Calculated properties

We ran GGA-PBEsol on the (100) surface of TaFePt2 [I4/mmm] (7.7-Å-thick slab) and found that its E_surf is 2.92 J/m^2.
When Ni substituting for Zr in ZrB2 [P-3m1] (1 in 18) is calculated with HISS, the N(E) within ~0.4 eV of EF is 0.125 states/eV per atom.
We ran HSE03+SOC on Au3Ag9Sn4 [P3m1] and found that its N(E) within ~0.4 eV of EF is 0.261 states/eV per atom.
When an Ir dopant on a Co site (site 3 of 4) in ordered Ta0.75Nb0.25Co2 [P3m1] (1 out of 24) is calculated with GGA-PBEsol, the unit cell dimension a is 4.709 angstrom, the c is 7.722 angstrom, the average of the 6 shortest interatomic distances from the doping site is 2.435 angstrom and the relative change in volume per atom is 1.171 %.
When the (110) surface of Sc4Zr [I4/m] (15.2-Å-thick slab) is calculated with HISS, the calculated band gap is 0.00 eV.
We ran r²SCAN on HfTi2AlN [Cmcm] and found that its ΔEf is -1.08 eV/atom.
We ran GGA-PBEsol on perite PbBiO2Cl and found that its cell volume per atom is 19.2 Å3/atom. Measurements on it find a volume of 19.49 Å³/atom (diffraction).
We ran HSEsol on a neutral S monovacancy in BeZn3S2Se2 [Cmm2] (32-atom supercell) and found that its calculated largest eigenvalue gap in the neighborhood of the Fermi level is 3.044 eV and its calculated highest occupied to lowest unoccupied eigenvalue gap is 3.044 eV.
When ordered Cs0.5Li0.5I [P4/nmm] is calculated with r²SCAN+rVV10, the calculated band gap is 4.06 eV.
When neutral Hf on the Pd site in Hf2PdNi3Al2 [P3m1] (32-atom supercell) is calculated with HSE06, the N(E) within ~0.4 eV of EF is 0.368 states/eV per atom.
When an Al dopant on a Mo site in NbMoSi2C4 [P3m1] (1 out of 4) is calculated with r²SCAN, the N(E) within ~0.4 eV of EF is 0.400 states/eV per atom.
We ran r²SCAN on a neutral Al vacancy in HfAuAl [P-6m2] (36-atom cell) (remark: doubtful) and found that its N(E) within ~0.4 eV of EF is 0.495 states/eV per atom.
When a neutral Hf monovacancy (site 1 of 3) in Hf3Zr3CN5 [P3m1] (36-atom supercell) is calculated with LDA, the N(E) within ~0.4 eV of EF is 0.247 states/eV per atom.
We ran SCAN+rVV10 on a Bi dopant on an As site (site 3 of 5) in ordered In0.5Ga0.5P0.375As0.625 [Pm] (1 out of 10) and found that its calculated highest occupied to lowest unoccupied eigenvalue gap is 0.102 eV.
When the (100) surface of YRhAu2 [I4/mmm] (8.0 Å film) is calculated with r²SCAN, the E_surf is 1.61 J/m^2.
When La3Si2N3O4 [I-4m2] is calculated with HSE06, the calculated largest eigenvalue gap in the neighborhood of the Fermi level is 2.205 eV and the calculated highest occupied to lowest unoccupied eigenvalue gap is 2.205 eV.
We ran MGGAC on a 2D slab of BiSbSeTe2 (remark: doubtful) and found that its ionization potential (IP) is 5.52 eV.
When a 2D slab of Li2OsCl6 [R-3] (1-layer slab) is calculated with r²SCAN+rVV10 (remark: doubtful: the run may have ended in a false, metastable or unconverged electronic or spin state), the work function Φ is 6.26 eV.
When Ba2Cd2Se3SO16 [P1] is calculated with GGA-PBEsol, the ΔEf is -1.48 eV/atom.
When perovskite potassium tantalum oxide is calculated with HSE06, the calculated largest eigenvalue gap in the neighborhood of the Fermi level is 3.491 eV and the calculated highest occupied to lowest unoccupied eigenvalue gap is 3.491 eV. When KTaO3 (Pm-3m) is measured, the band gap is 3.6 eV (powder, diffuse reflectance absorption spectroscopy).
We ran PET-OMat-S (machine-learned potential) on Cu3SbTe4 [I-42m] and found that its cell volume per atom is 28.6 Å3/atom.
When the (110) surface of MnFeAl2 [Fm-3m] (8.2-Å-thick slab) is calculated with WC, the net magnetic moment μ is 0.92 Bohr magnetons per atom.
We ran EAM (force field) on Pt16Au2Ag9 [C2/m] (far configuration) and found that its pair interaction energy E_int (negative values indicate attraction) is -0.029 eV.
When neutral B in an interstitial position in laitakarite (Bi4Se2S) (28-atom supercell) is calculated with r²SCAN+D3(BJ), the N(E) within ~0.4 eV of EF is 0.270 states/eV per atom.
When a Cd dopant on an Ag site in Ag2GeS3 [Cm] (1 out of 12) is calculated with r²SCAN, the energy of substitution is -0.24 eV.
When a 2D slab of ScTeSe4 [C2/m] (2L) is calculated with r²SCAN+D3(BJ), the N(E) within ~0.2 eV of EF is 0.501 states/eV per atom.
When a Bi dopant on a S site (site 1 of 5) in a sheet of TiSn4S5Se5 (1 out of 10) is calculated with MS-B86bl (remark: doubtful), the work function Φ is 4.73 eV.
We ran GGA-PBEsol on the (100) surface of V3B2 [P4/mbm] (11.4-Å-thick slab) and found that its E_surf is 4.32 J/m^2.
We ran GGA-PBEsol on a (100) thin film of Sc2PdSi2 (with a thickness of about 13 Å, orientation given in the ordered crystal's own axes) and found that its work function Φ is 3.68 eV.
When a neutral Hf monovacancy in Zn2HfO4 [Imma] (28-atom supercell) is calculated with PBEsol+SOC, the total spin moment ms of the cell is 3.998 μB, the max. atomic spin moment ms is 0.604 μB and the largest single-atom μ_orb (magnitude) is 0.005 μB.
When a 2D slab of Ti2PS2 [R-3m] (1-layer slab) is calculated with vdW-DF3-opt2, the cleaving energy is 0.44 J/m^2.
When an Au dopant on a Nb site (site 2 of 2) in monoclinic niobium ditelluride (1 out of 9) is calculated with HSE06, the N(E) within ~0.4 eV of EF is 0.389 states/eV per atom.